crystal, space group, case, method, remark, result, experiment
Tl₂MnSiTe₄, I4̄2m, -, TPSSh, -, net magnetic moment 0.00 μB per atom, -
La₂Co₂Ge, R3̄m, -, r2SCAN, -, volume 24.5 Å³ per atom, -
Sc₃InO₆, R3, -, SCAN, -, mean electron effective mass 0.59 electron masses, -
Hf₄SnS₉Se, P3m1, P = 4 GPa, rev-vdW-DF2, doubtful: the gap is so narrow that the bands may be inverted, mean electron effective mass 0.48 electron masses, -
CaMnF₆, C2/m, -, r2SCAN, -, density 2.890 g/cm³; mean distance to the nearest neighbour 1.865 Å; lattice constant a 9.310 Å; lattice constant b 5.744 Å; lattice constant c 5.437 Å; β of the conventional cell 124.3 °, "CaMnF6 (LiSbF6 type, R-3): density = 3.07 g/cm³ (powder, X-ray density)"
Sr₂Cu₂O₅, Pbam, [001] axis strained uniaxially by -3%, HSE06, doubtful, theoretical smallest direct gap 1.015 eV, -
VMoB₂, P1̄, -, PBEsol+DMFT, -, theoretical band gap 0.00 eV, -
C6H2F4, P21/c, at 4 GPa, rVV10, -, lowest optical phonon at the zone centre (negative if imaginary) 54.49 cm⁻¹, -
WC-type ZrSe, P-6m2, -, r2SCAN, -, density of states within about 0.2 eV of the Fermi level 0.091 states/eV per atom; shear modulus (Hill average) 78.15 GPa; Young's modulus (Hill average) 194.3 GPa; elastic constant C11 187.3 GPa; elastic constant C12 79.15 GPa; elastic constant C13 91.30 GPa, -
Ba₂Ag₂ZnO₂S₂, I4/mmm, -, PBEsol, -, theoretical band gap 0.45 eV, -
In4AlN3As2, Cm, -1% uniaxial strain along [010], r2SCAN, -, lattice constant a 12.42 Å; lattice constant b 3.680 Å; lattice constant c 9.411 Å; density 6.104 g/cm³; mean distance to the nearest neighbour 2.170 Å; shortest distance from Al to its first shell of neighbours 1.876 Å, -
Au₄CuAg₄, I4̄2m, -, PBEsol, -, density of states within about 0.2 eV of the Fermi level 0.273 states/eV per atom, -
Sr2CuMn3P4, P-4m2, -, PBEsol, -, formation energy -0.56 eV per atom, -
hexagonal ZrO, P6̄2m, -, MS0, -, formation energy -2.85 eV per atom, -
ordered SrPt₂Sn₀.₅Ge₀.₅Si, P4̄m2, P = 16 GPa, TASK, -, density of states within about 0.2 eV of the Fermi level 0.331 states/eV per atom, -
CoCuAs, P4/nmm, -, r2SCAN, -, volume 13.1 Å³ per atom, -
ordered Mg₀.₅Hg₀.₂₅Zn₀.₂₅S, Cm, -, PBEsol, -, hole mass (harmonic mean over directions) 0.364 m_e, -
Nb₂CrFe₃, P6₃/mmc, -, PET-OMat-S (machine-learned potential), without LO-TO splitting, highest zone-center phonon frequency 323 cm⁻¹, -
rock-salt InSe, Fm3̄m, P = 1.5 GPa, SG4, -, elastic constant C44 12.53 GPa; Poisson's ratio (Hill average) 0.375; longitudinal speed of sound in a polycrystal 3.704 km/s; transverse speed of sound in a polycrystal 1.656 km/s; elastic Debye temperature 193.6 K, InSe (hexagonal) at ambient pressure: Debye temperature = 190 K
V₇Mo₂, C2/m, +0.75% equibiaxial strain in (100), PET-MAD-S 1.6 (machine-learned potential), -, volume 14.1 Å³ per atom, -
Y₂CoAgO₆, R3̄, -, PET-OMat-S (machine-learned potential), -, bulk modulus 100 GPa, -
EuPd₂Si₂, P4/nmm, -, HSEsol, -, density of states within about 0.2 eV of the Fermi level 0.398 states/eV per atom; spin polarisation near the Fermi level 7.05 %; largest spin moment on one atom 6.902 μB, -
C₂₈H₂₆N₄S₄, P1̄, P = 3 GPa, LDA, -, volume 8.2 Å³ per atom, "C28H26N4S4 (P-1) at ambient pressure: volume = 10.55 Å³/atom (133 K, diffraction)"
SrZn₃Ga, I4mm, -, PET-OMAD-S (machine-learned potential), -, shear modulus (Hill average) 29.80 GPa; Young's modulus (Hill average) 75.64 GPa; elastic constant C11 106.2 GPa; elastic constant C12 13.23 GPa; elastic constant C13 41.40 GPa; elastic constant C33 87.00 GPa, -
ordered Sb₁.₅PAs₁.₅Ga, Cm, -, r2SCAN, doubtful: it relaxed to a cell whose proportions differ from the given one's by over 8%, formation energy -0.01 eV per atom, -
potarite (PdHg), -, -, PBEsol, without LO-TO splitting, highest zone-center phonon frequency 167 cm⁻¹, -
Sc2Au2Zn3, C2/m, -, PET-OMAD-S (machine-learned potential), -, volume 17.2 Å³ per atom, -
Ni₅Al₄Ge, P4/mmm, -, PBEsol, -, density 6.646 g/cm³; mean distance to the nearest neighbour 2.482 Å; lattice constant a 2.896 Å; lattice constant c 14.12 Å; mean distance from the Ni site to its first shell of neighbours 2.576 Å, -
WMoRu₅Ag, Amm2, +2.4% equibiaxial strain in (001), r2SCAN+rVV10, "doubtful: the average over energy may be far from the value at the Fermi level itself, and can even change the other way", density of states within about 0.2 eV of the Fermi level 0.759 states/eV per atom, -
HfZrTiRuN₄, P2/m, +1.5% equibiaxial strain in (001), PET-OMAD-S (machine-learned potential), -, volume 10.6 Å³ per atom, -
SrIn₂O₄, C2/m, -, rev-vdW-DF2, doubtful: it relaxed to a cell whose proportions differ from the given one's by over 8%, theoretical band gap 0.78 eV, "SrIn2O4 (orthorhombic, Pnma): band gap = 3.8 eV (powder, UV-vis diffuse reflectance)"
Ga₃B₄N₆As, R3m, -, r2SCAN, -, density 5.200 g/cm³; mean distance to the nearest neighbour 1.669 Å; lattice constant a 2.980 Å; lattice constant c 51.24 Å; mean distance from the Ga site to its first shell of neighbours 1.894 Å, -